According to HSE06+D3(BJ), a lutetium dopant on an yttrium site in SnYSe₂O (space group Cmme, orthorhombic) (1 of 6 replaced) has a density of states within about 0.4 eV of the Fermi level of 0.129 states/eV per atom. According to LDA, a neutral lithium interstitial in PdNa₂O₃ (space group C2/m, monoclinic) (36-atom supercell) has a net spin moment of the cell of 0.999 μB and a largest spin moment on one atom of 0.487 μB. According to HSE06, Al₂VTi(110) surface (space group P4/mmm, tetragonal) (7.7 Å thick film) has a calculated band gap of 0.00 eV. According to r2SCAN+D3(BJ)-ATM+SOC, a neutral hydrogen interstitial in W₃TaN₄ (space group Pmm2, orthorhombic) (32-atom supercell) has a density of states within about 0.4 eV of the Fermi level of 0.400 states/eV per atom. According to SCAN, MoTi₄HfSi₄ (space group P4/m, tetragonal) has a density of states within about 0.4 eV of the Fermi level of 0.487 states/eV per atom. According to LDA, a zirconium dopant on an yttrium site (next to 12 Si) in PtY₂Si₃ (space group P6/mmm, hexagonal) (1 of 8 replaced) has a density of states within about 0.4 eV of the Fermi level of 0.332 states/eV per atom. At the HSE06 level, a gallium dopant on a chromium site in CrMgO₃ (space group R3̄, rhombohedral) (1 of 8 replaced) (remark: doubtful: the cells may be in different spin or electronic states, so their differences needn't come from the stated change) shows a substitution energy of -1.59 eV. At the PBEsol level, RbNa2Au3BiSb (space group R3m) shows a density of 8.200 g/cm³, a mean distance to the nearest neighbour of 2.954 Å, a lattice constant a of 5.835 Å, a lattice constant c of 21.69 Å, a mean distance from Bi to its 3 nearest neighbours of 2.789 Å and a mean distance from Sb to its 3 nearest neighbours of 2.693 Å. At the DSH level, a silver dopant on a magnesium site (site 3 of 3) in ZnMg₅O₆ (space group R3, rhombohedral) (1 of 20 replaced) (remark: doubtful) shows a calculated widest gap near the Fermi level of 3.887 eV. According to HISS, a (010) film of SiS2 (about 12 Å thick, with Se for the outermost S) has an ionization potential of 7.31 eV. According to PBEsol, Zr₃Te₂Se (space group Cmcm, orthorhombic) has a density of states within about 0.4 eV of the Fermi level of 0.429 states/eV per atom, a shear modulus (Hill average) of 67.29 GPa, a Young's modulus (Hill average) of 167.9 GPa, a highest zone-centre vibration of the computed cell of 224.4 cm⁻¹, an energy of mixing from ZrTe and ZrSe in the P63/mmc structure of 36.87 meV/atom and a Poisson's ratio (Hill average) of 0.247. According to r2SCAN+SOC, the (0001) surface plane of indium(I) selenide (In₂Se) (space group P6₃/mmc, hexagonal) (5.6 Å thick film) has an ionization potential of 4.86 eV. At the PET-OMAD-S (machine-learned potential) level, PtLa₂Se(101̄0) surface (space group R3̄m, rhombohedral) (12.0 Å thick film) shows a surface energy of 0.98 J/m². According to PBEsol, GaInNSb (space group Pmn2₁, orthorhombic) (remark: without LO-TO splitting) has a top optical phonon of 540 cm⁻¹. According to r2SCAN+D3(BJ)-ATM, In₆Cu₇ (space group R3̄m, rhombohedral) has an energy of formation of 0.04 eV per atom. According to r²SCAN, the (100) surface of LaGa3Al (space group I4mm) (4.5 Å film) has a calculated band gap of 0.00 eV. At the r2SCAN+D4 level, a free-standing 2D crystal of ordered AgBr₀.₅Cl₁.₅ (space group Pm, monoclinic) (5-layer) shows a density of states within about 0.2 eV of the Fermi level of 0.797 states/eV per atom. According to r²SCAN, GaZnAu₄Sc₂(112̄0) surface (space group R3̄m, rhombohedral) (9.2 Å thick film) has a work function of 4.20 eV. According to HSE06, InPt₂Sc (space group P4/mmm, tetragonal) has a density of states within about 0.2 eV of the Fermi level of 0.318 states/eV per atom and a mean Fermi velocity of 7.786 10⁵ m/s. According to PBEsol, a tin dopant on a germanium site in Ge₂N₂O (space group Cm, monoclinic) (1 of 12 replaced) (remark: doubtful: it relaxed to a cell whose proportions differ from the given one's by over 8%) has a substitution energy of 1.16 eV. According to r2SCAN+SOC, InCaSrN(001) surface (space group Cmcm, orthorhombic) (7.4 Å thick film) has a density of states within about 0.2 eV of the Fermi level of 0.455 states/eV per atom. According to r²SCAN, CoFe₂Mn₂ (space group Fmmm, orthorhombic) (remark: doubtful: it relaxed to a cell whose proportions differ from the given one's by over 8%) has an energy of formation of 0.08 eV per atom. At the r2SCAN+D3(BJ)-ATM level, a bismuth dopant on a tellurium site (next to 3 Hf) in a sheet of TiHf₂Se₂Te₄ (1 of 12 replaced) shows a density of states within about 0.4 eV of the Fermi level of 0.288 states/eV per atom. According to LDA, AlCuPt₂ (space group Pmmm, orthorhombic) has a density of states within about 0.4 eV of the Fermi level of 0.236 states/eV per atom. At the r²SCAN level, a (110) film of NbAu2Ag (about 8 Å thick, with Cu for the outermost Ag) shows a work function of 4.44 eV. At the DD-RSH-CAM level, Pt₃Cs₂Se₄ (space group Fmmm, orthorhombic) shows a calculated widest gap near the Fermi level of 2.796 eV and a calculated gap between filled and empty levels of 2.796 eV. According to PBEsol, ZrGe₂O₆ (space group P3̄1m, trigonal) (remark: doubtful) has a hole mass (harmonic mean over directions) of 1.884 m_e. According to PBEsol, a bromine dopant on a tellurium site (5-fold site) in Sc₃Te₄ (space group Cmmm, orthorhombic) (1 of 16 replaced) has a density of states within about 0.4 eV of the Fermi level of 0.425 states/eV per atom. At the PBEsol level, a neutral lithium interstitial in ZnMnCr₂F₈ (space group C2/m, monoclinic) (24-atom supercell) (remark: not the ground state) shows a net spin moment of the cell of 25 μB and a largest spin moment on one atom of 4.290 μB. At the LDA level, a neutral palladium self-interstitial in CuPd₃Y₄ (space group Pmm2, orthorhombic) (32-atom supercell) shows a density of states within about 0.4 eV of the Fermi level of 0.673 states/eV per atom. At the r²SCAN level, YPdZn (space group P-62m) shows a volume of 19.5 Å³ per atom. At the revPBE0 level, a carbon dopant on a nitrogen site in AlY₄SiNO₈ (space group P2₁/c, monoclinic) (1 of 4 replaced) shows a calculated widest gap near the Fermi level of 3.075 eV, a calculated gap between filled and empty levels of 3.075 eV, a net spin moment of the cell of 1 μB and a largest spin moment on one atom of 0.356 μB. Measurements on undoped AlY4SiNO8 (P21/c) find a band gap of 4.56 eV (powder, 295 K, diffuse reflectance).